First-principles data

## BiTeSe4 (P2/m)
PET-MAD-S 1.6 (machine-learned potential) results
remark: doubtful: it includes the strain energy of another functional's geometry
formation energy per atom: -0.11 eV/atom

## ordered CdSe0.8Te0.2 (I-4), (100)-oriented surface, film thickness 14.6 Å
PET-OMat-S (machine-learned potential) results
surface energy per unit area: 0.49 J m-2

## Au3Ge2 (P-1), (100) surface, 19.5 Å film
HSE06 results
calculated Eg: 0.00 eV

## Ti2AgAu3 (Imma)
PBEsol results
formation energy per atom: -0.30 eV/atom

## Ni2RhHf (P4/mmm), Ag(Rh) center, on 1 of 8 sublattice sites
PBEsol+DMFT results
remark: doubtful: differences from other cells or methods may come from unequal k-meshes, smearings or other settings
largest persistent d-electron local moment in the paramagnet: 0.124 μB
maximum equal-time d-shell moment: 1.022 μB

## NbRuP (Pnma), (001) surface, 14.3 Å film
PBEsol results
surface energy per unit area: 2.96 J m-2

## Ni6GeTe2 (I4mm), S(Te) center (8-fold site), on 1 of 8 sublattice sites
r2SCAN results
lattice constant a: 3.658 Å
c-axis lattice parameter: 18.98 Å
mean dopant–neighbour distance over the 8 closest atoms: 2.377 Å
ΔV_atom/V_atom: -1.808 %

## GaCu2La2 (P4/mbm)
r2SCAN results
volume per atom: 22.9 Å^3/atom

## Hf3Ti2S4Se6 (Cm), sheet, 1 layer
rVV10 results
cleavage energy Ecl: 0.39 J m-2

## Ga2In5AsSb6 (Cm), Al(Ga) center (next to 1 As and 3 Sb), on 1 of 6 sublattice sites
HSE06 results
calculated gap between the highest occupied and lowest unoccupied levels: 0.015 eV

## ordered Sr0.5Ca0.5InAlTe2.5Se1.5 (P1)
HSE06 results
formation energy per atom: -1.03 eV/atom

## Fe8TaZrHf2 (P3m1)
PBEsol results
B0: 183 GPa

## MnLu2Se4 (I4_1/amd), Ca(Lu) center, on 1 of 8 sublattice sites
r2SCAN results
M_tot per cell: 19 μB
highest spin magnetic moment among all atomic sites: 4.326 μB

## MgLi2GeS4 (I-4), Sb(Ge) center, on 1 of 5 sublattice sites
r²SCANh results
calculated largest Eg near the Fermi energy: 1.870 eV
calculated gap between the highest occupied and lowest unoccupied levels: 1.106 eV
M_tot per cell: 1 μB
highest spin magnetic moment among all atomic sites: 0.156 μB

## V4Pd5 (I4/mmm)
r2SCAN results
N(E) within ~0.2 eV of EF: 1.081 states/eV per atom

## ZnSi2O5 (Cmcm)
r2SCAN results
formation energy per atom: -2.47 eV/atom

## Au4Ag2Li3 (C2/m)
HSE06 results
calculated Eg: 0.00 eV

## NiCo2Nb (R-3m), (0001)-oriented surface, film thickness 6.2 Å
r2SCAN results
calculated Eg: 0.00 eV

## Bi3Zn3MgK (R3m)
PET-OMat-S (machine-learned potential) results
volume per atom: 30.7 Å^3/atom

## InRh2Ta2 (I4/mmm), (101)-oriented surface, film thickness 9.3 Å
PBEsol results
N(E) within ~0.2 eV of EF: 0.909 states/eV per atom

## laitakarite (Bi4Se3)
HSE06+D3(BJ) results
calculated gap between the highest occupied and lowest unoccupied levels: 0.027 eV

## AlZr3N (Cmcm), Ti(Zr) center (14-fold site), on 1 of 18 sublattice sites
SevenNet-0 (machine-learned potential) results
substitutional energy: 0.19 eV

## Ge3Te4, (001)-oriented film, thickness: approx. 12 Å
PBEsol results
lattice constant a: 3.935 Å
cell length b: 15.40 Å
mean nearest-neighbor separation: 2.805 Å
out-of-plane distance between the outermost atoms: 10.04 Å

## ZnNi2Co (I4/mmm), Pt(Co) center, on 1 of 8 sublattice sites
PBEsol results
substitutional energy: -0.50 eV

## ilmenite-type lithium niobate, Se(Nb) center, on 1 of 8 sublattice sites
HSE06 results
calculated largest Eg near the Fermi energy: 2.519 eV
calculated gap between the highest occupied and lowest unoccupied levels: 1.499 eV
M_tot per cell: 1 μB
highest spin magnetic moment among all atomic sites: 0.160 μB
experiment: undoped LiNbO3 (R3c): band gap 3.76 eV (powder, diffuse reflectance)

## NiIrSi (F-43m), (110)-oriented surface, film thickness 3.8 Å
r²SCAN+rVV10 results
surface energy per unit area: 2.61 J m-2

## Cu3Ga (Pm-3m)
HISS results
calculated Eg: 0.00 eV

## Cs2SnCl4I2 (I4/mmm)
M06-SX results
electron effective mass: 0.43 m_e

## Ga3Cd2ZnV (C2/m)
r2SCAN results
B0: 91 GPa

## ordered Zr0.5Ti0.5O2 (P-42_1m), (100)-oriented surface, film thickness 11.8 Å
OFR2 results
calculated Eg^dir: 2.745 eV
experiment: bulk Zr0.5Ti0.5O2 (alloy, Pbcn): band gap 3.65 eV (diffuse reflectance at room temperature)

## SnIn2Ag2 (P4/mbm), (100)-oriented surface, film thickness 12.3 Å
r2SCAN results
remark: doubtful: it includes the strain energy of another functional's geometry
surface energy per unit area: 0.39 J m-2

## IrBa2O4 (I4/mmm), P(Ir) center, on 1 of 5 sublattice sites
PBEsol results
N(E) within ~0.4 eV of EF: 0.372 states/eV per atom